{"formula": "defect chalcopyrite MnGa2Se4", "case": "Ag atom occupying a Mn lattice site, sublattice concentration 1/5", "xc": "r2SCAN", "computed largest energy gap near the Fermi level [eV]": 1.681, "computed highest occupied to lowest unoccupied eigenvalue gap [eV]": 0.000, "experimental value": "MnGa2Se4 (I-4): optical gap = 2.5 eV (at 298 K, from a Tauc plot of absorption, on a single crystal)"}
{"formula": "Cd3SeTe2", "sg": "P-4m2, tetragonal", "case": "P atom occupying a Te lattice site (site 2 of 3), sublattice concentration 1/8", "xc": "HSE06", "computed largest energy gap near the Fermi level [eV]": 1.202, "computed highest occupied to lowest unoccupied eigenvalue gap [eV]": 0.000}
{"formula": "UPbO4", "sg": "Pbcm, orthorhombic", "case": "Ga atom occupying a Pb lattice site, sublattice concentration 1/4", "xc": "HSE06", "remark": "doubtful", "computed largest energy gap near the Fermi level [eV]": 1.668}
{"formula": "In4AlN5", "sg": "Cm", "case": "neutral Al interstitial, 30-atom cell", "xc": "HSE06", "computed largest energy gap near the Fermi level [eV]": 0.750, "computed highest occupied to lowest unoccupied eigenvalue gap [eV]": 0.000}
{"formula": "RbCrCl3", "sg": "C2/c, monoclinic", "xc": "LDA", "remark": "not the ground state", "computed largest energy gap near the Fermi level [eV]": 0.308, "computed highest occupied to lowest unoccupied eigenvalue gap [eV]": 0.308}
{"formula": "HAlSO5", "sg": "C2/c", "case": "neutral H interstitial, 32-atom cell", "xc": "HSE06", "remark": "doubtful: the cell's symmetry or starting geometry may have kept it from a lower structure", "computed largest energy gap near the Fermi level [eV]": 7.242, "computed highest occupied to lowest unoccupied eigenvalue gap [eV]": 0.000}
{"formula": "MgSn2ZnO4", "sg": "Pm, monoclinic", "xc": "r²SCAN+rVV10", "computed largest energy gap near the Fermi level [eV]": 1.841, "computed highest occupied to lowest unoccupied eigenvalue gap [eV]": 1.841}
{"formula": "LiSrBi", "sg": "P4/nmm, tetragonal", "case": "Cd atom occupying a Li lattice site, sublattice concentration 1/8", "xc": "HSE06", "computed largest energy gap near the Fermi level [eV]": 0.467, "computed highest occupied to lowest unoccupied eigenvalue gap [eV]": 0.000}
{"formula": "Pb3Cd3S5Se", "sg": "P1", "case": "neutral S vacancy (site 1 of 5), 24-atom cell", "xc": "HSE06", "computed largest energy gap near the Fermi level [eV]": 0.771, "computed highest occupied to lowest unoccupied eigenvalue gap [eV]": 0.606}
{"formula": "CaGa4O7", "sg": "C2/c", "case": "Be substituting for Ga (site 2 of 2), 1 in 8", "xc": "HISS", "computed largest energy gap near the Fermi level [eV]": 4.143, "computed highest occupied to lowest unoccupied eigenvalue gap [eV]": 0.758, "total spin moment per cell [μB]": 1, "largest local magnetic moment (spin contribution) [μB]": 0.694}
{"formula": "Ba2PbB6O12", "sg": "R-3", "case": "Sr substituting for Ba, 1 in 4", "xc": "r2SCAN", "computed largest energy gap near the Fermi level [eV]": 4.545, "computed highest occupied to lowest unoccupied eigenvalue gap [eV]": 4.545}
{"formula": "PtTeSe4", "case": "neutral Se-site vacancy (next to 1 Pt and 2 Te) in a sheet, supercell size: 36 atoms", "xc": "HSE06", "computed largest energy gap near the Fermi level [eV]": 1.174, "computed highest occupied to lowest unoccupied eigenvalue gap [eV]": 1.174}